Calculated properties

Formula & Symmetry & Method & V/N [Å³ per atom] & measured \\
\hline
MnBaO$_3$ & P6$_3$mc, #186 & r2SCAN+rVV10 & 13.3 & MnBaO3 (P63/mmc): volume 13.03 Å³/atom (diffraction) \\